Computed values

With PBE, we obtain for FeNaAsO4 (No. 62) (remark: not the ground state; without LO-TO splitting) a highest zone-center phonon of 769 cm⁻¹. Calculations on BST50 (No. 225) ((001) plane strained biaxially by +3%) with PBE yield a computed band gap of 1.63 eV. In experiments on Ba0.5Sr0.5TiO3 (alloy, Pm-3m), the optical gap is 3.2 eV (film, spin-coated at 8000 rpm on Si, annealed at 850 C, Tauc plot from reflectance). Calculations on AgLiAsCl (No. 59) with PBE+D3 (remark: doubtful: the k-mesh, or the interpolation on it, may be too coarse) yield a density of states within about 0.2 eV of the Fermi level of 0.220 states/eV per atom. Calculations on TiSiC2 (No. 156) (at 6 GPa) with PBE (remark: doubtful) yield a hole mass (harmonic mean over directions) of 0.710 m_e. Calculations on In2Sc3N5 (No. 166) ((0001) plane strained biaxially by -1.6%) with PBEsol yield a computed smallest direct gap of 1.027 eV. With PET-OMAD-S (machine-learned potential), we obtain for Y4Pd4SiBi (No. 83) a bulk modulus of 91 GPa. With r2SCAN, we obtain for zinc sulfide (No. 156) (+2.4% [1-100] uniaxial strain) a volume of 19.8 Å³ per atom. In experiments on unstrained ZnS (P63mc), the volume is 19.81 Å³/atom (diffraction). With PBEsol, we obtain for VAlC2 (No. 156) (+2% axial strain along [0001] at fixed cross-section) a largest spin moment on one atom of 0.207 μB, an energy relative to the unstrained cell of 3.543 meV/atom and a uniaxial stress, positive in tension of 5.432 GPa. Calculations on GaNaSSe (No. 160) with PBE+D3(BJ) (remark: without LO-TO splitting) yield a highest zone-center phonon of 300 cm⁻¹. Calculations on delafossite CuLaO2 ((0001) plane strained biaxially by -0.75%) with MACE-MPA-0 (machine-learned potential) yield an energy relative to the unstrained cell of 1.114 meV/atom and a mean in-plane stress, positive in tension of -1.279 GPa. Calculations on Mn2SeTe (No. 99) with LDA yield a density of states within about 0.2 eV of the Fermi level of 0.735 states/eV per atom, a mean Fermi velocity of 2.569 10⁵ m/s, a spin polarisation near the Fermi level of 45.41 % and a largest spin moment on one atom of 1.403 μB. Calculations on InB5N6 (No. 38) with PBE+D3(BJ) (remark: doubtful: the gap is so narrow that the bands may be inverted) yield an electron effective mass of 0.69 electron masses. Calculations on Al2Pb (No. 71) with PET-MAD-S 1.6 (machine-learned potential) yield a shear modulus (Hill average) of 12.64 GPa, a Young's modulus (Hill average) of 35.08 GPa, a Poisson's ratio (Hill average) of 0.388, a longitudinal speed of sound in a polycrystal of 3.225 km/s, a transverse speed of sound in a polycrystal of 1.378 km/s and an elastic Debye temperature of 166.2 K. Calculations on SnSi4Ge5 (No. 119) with PBEsol (remark: doubtful: it includes the strain energy of another functional's geometry) yield a formation energy of 0.05 eV per atom. Calculations on VHfN2 (No. 187) with PET-OMat-S (machine-learned potential) yield an elastic constant C44 of 82.33 GPa, a Poisson's ratio (Hill average) of 0.304, a longitudinal speed of sound in a polycrystal of 6.413 km/s, a transverse speed of sound in a polycrystal of 3.406 km/s and an elastic Debye temperature of 524.0 K. With PBEsol, we obtain for vanadium nitride (No. 194) a volume of 8.3 Å³ per atom. Measurements on VN (Fm-3m) find a volume of 8.82 Å³/atom (293 K, diffraction). Calculations on CoAl3 (Pm-3m) (+3% uniaxial strain along [111], other dimensions held) with MEAM (force field) yield a lowest optical phonon at the zone centre (negative if imaginary) of 162.6 cm⁻¹. Calculations on Sc2GaInN4 (No. 156) (ordered P3m1 structure with 10% unlike-atom pairs) with rSCAN yield a computed band gap of 1.67 eV. Calculations on Ta3Ti (No. 166) (constrained to the TiMo3 lattice) with PBEsol yield a density of states within about 0.2 eV of the Fermi level of 1.372 states/eV per atom, a mean Fermi velocity of 4.555 10⁵ m/s, a Drude plasma energy (mean over directions) of 8.028 eV, a Drude plasma energy (in the basal plane) of 7.988 eV, a Drude plasma energy (along c) of 8.108 eV and a resistivity times mean free path, ρλ (mean over directions) of 4.317 10⁻¹⁶ Ω m². Calculations on B1 yttrium arsenide with PBEsol yield a volume of 23.7 Å³ per atom. Experimentally, YAs (Fm-3m) has a volume of 24.21 Å³/atom (diffraction). With r2SCAN, we obtain for zincblende mercury selenide (No. 216) (ε_biax = +2.4% in the (111) plane, all other strains zero) a lowest optical phonon at the zone centre (negative if imaginary) of 99.32 cm⁻¹. With PET-OMat-S (machine-learned potential), we obtain for GaAlSc2Mg2O8 (No. 6) (-0.8% [100] uniaxial strain) an energy relative to the unstrained cell of 0.397 meV/atom and a uniaxial stress, positive in tension of -1.422 GPa. With PBE, we obtain for Rh2Al (No. 139) a density of states within about 0.2 eV of the Fermi level of 1.179 states/eV per atom and a mean Fermi velocity of 2.934 10⁵ m/s. Calculations on w-BN (P63mc) (+2% biaxial strain in the (0001) plane) with HSEsol yield a computed band gap of 6.56 eV. As measured, unstrained BN (hexagonal, P63/mmc) has a band gap of 5.96 eV (indirect).